Calculations on rhombohedral CCoO3 [R-3c, no. 167] with r2SCAN, Reuss's bound, as under hydrostatic pressure yield a bulk modulus B of 131 GPa. Experimentally, it has a bulk modulus of 125 GPa (calcite structure, powder, 300 K, high-pressure energy-dispersive XRD).
Calculations on potassium red bronze (KMo3O9) with vdW-DF2 yield a Mo spin moment of 0.00 μB.